Within TPSS, orthorhombic Hf3TiIn (Imm2) (+1% uniaxial strain along [100]) is found to have a near-Fermi-level density of states (DOS, window half-width ≈ 0.2 eV) of 1.092 states/eV per atom.

Within PBEsol+SOC, hexagonal MnCoGe (P63/mmc) (+2.4% biaxial strain in the (10-10) plane) is found to have a near-Fermi-level density of states (DOS, window half-width ≈ 0.2 eV) of 0.876 states/eV per atom, a maximum atom-resolved spin moment of 3.087 Bohr magnetons and a largest single-atom μ_orb (magnitude) of 0.018 Bohr magnetons. In the lab, MnCoGe (hexagonal Ni2In-type, P63/mmc) shows an ordered moment of 2.4 μB (for Mn, NMR).

trigonal barium silicide was studied in PBEsol+D3, where its near-Fermi-level density of states (DOS, window half-width ≈ 0.2 eV) equals 0.363 states/eV per atom and its mean magnitude of the group velocity on the Fermi surface equals 6.021 10⁵ m/s.

Within r2SCAN+rVV10, tetragonal TiCu2Co2 (I4/mmm) is found to have a near-Fermi-level density of states (DOS, window half-width ≈ 0.2 eV) of 0.576 states/eV per atom, a spin polarization around the Fermi energy of 2.76 % and a maximum atom-resolved spin moment of 1.881 Bohr magnetons.

cubic YScAgIn (F-43m) was studied in MGGAC, where its near-Fermi-level density of states (DOS, window half-width ≈ 0.2 eV) equals 0.682 states/eV per atom and its mean magnitude of the group velocity on the Fermi surface equals 2.819 10⁵ m/s.

PdIn3Zn4 (P4/mmm) was studied in LDA, where its near-Fermi-level density of states (DOS, window half-width ≈ 0.2 eV) equals 0.323 states/eV per atom.

Within PBEsol, trigonal BaCaSi4 (P-3m1) is found to have a near-Fermi-level density of states (DOS, window half-width ≈ 0.2 eV) of 0.288 states/eV per atom, a shear modulus (VRH average) of 38.36 GPa, a Young's modulus (Voigt–Reuss–Hill average) of 95.02 GPa, an elastic stiffness constant C11 of 136.8 GPa, an elastic stiffness constant C12 of 50.49 GPa and an elastic stiffness constant C13 of 34.22 GPa.

RhCu (Pm-3m) was studied in rVV10, where its near-Fermi-level density of states (DOS, window half-width ≈ 0.2 eV) equals 1.186 states/eV per atom, its mean magnitude of the group velocity on the Fermi surface equals 3.302 10⁵ m/s, its spin polarization around the Fermi energy equals -41.54 %, its shear modulus (VRH average) equals 45.47 GPa, its Young's modulus (Voigt–Reuss–Hill average) equals 125.5 GPa and its elastic stiffness constant C11 equals 184.1 GPa.

Within OFR2, WN (Pm-3m) (+2% biaxial strain in the (001) plane) is found to have a near-Fermi-level density of states (DOS, window half-width ≈ 0.2 eV) of 0.297 states/eV per atom, a ΔE vs. the undeformed cell of 24.03 meV atom⁻¹ and a half-trace of the in-plane stress tensor (compression negative) of 16.36 GPa.

tetragonal LaZnGe3 (I-4m2) was studied in PBEsol, where its near-Fermi-level density of states (DOS, window half-width ≈ 0.2 eV) equals 0.425 states/eV per atom, its elastic stiffness constant C11 equals 78.24 GPa, its elastic stiffness constant C12 equals 70.76 GPa, its elastic stiffness constant C13 equals 66.74 GPa, its elastic stiffness constant C33 equals 91.89 GPa and its elastic stiffness constant C44 equals -4.54 GPa.

tetragonal LaPtIn3 (I4mm) (+2% biaxial strain in the (001) plane) was studied in PBEsol, where its near-Fermi-level density of states (DOS, window half-width ≈ 0.2 eV) equals 0.501 states/eV per atom.

Within optB88-vdW, cubic BaAgZn2 (Fm-3m) (on the lattice of BaMgZn2) is found to have a near-Fermi-level density of states (DOS, window half-width ≈ 0.2 eV) of 0.896 states/eV per atom and a mean magnitude of the group velocity on the Fermi surface of 4.224 10⁵ m/s.

trigonal Sb2AlNAs2 (P3m1) was studied in LDA, where its near-Fermi-level density of states (DOS, window half-width ≈ 0.2 eV) equals 0.298 states/eV per atom.

ZrCoZn (Cmcm) (+1.6% uniaxial strain along [001], other dimensions held) was studied in PBEsol, where its near-Fermi-level density of states (DOS, window half-width ≈ 0.2 eV) equals 0.595 states/eV per atom, its ΔE vs. the undeformed cell equals 2.782 meV atom⁻¹ and its σ (uniaxial, tension positive) equals 3.584 GPa.

orthorhombic MnFeCoSn (Pmmm) was studied in HSE06 (remark: doubtful: it relaxed to a cell whose proportions differ from the given one's by over 8%), where its near-Fermi-level density of states (DOS, window half-width ≈ 0.2 eV) equals 0.280 states/eV per atom, its spin polarization around the Fermi energy equals -9.98 %, its shear modulus (VRH average) equals 65.83 GPa, its Young's modulus (Voigt–Reuss–Hill average) equals 160.7 GPa, its maximum atom-resolved spin moment equals 4.099 Bohr magnetons and its Poisson's ratio (Hill) equals 0.221.

Within optB88-vdW, hexagonal HfPtGa (P6_3/mmc) is found to have a near-Fermi-level density of states (DOS, window half-width ≈ 0.2 eV) of 0.526 states/eV per atom, a shear modulus (VRH average) of 55.93 GPa, a Young's modulus (Voigt–Reuss–Hill average) of 150.2 GPa, an elastic stiffness constant C11 of 287.8 GPa, an elastic stiffness constant C12 of 131.9 GPa and an elastic stiffness constant C13 of 114.4 GPa.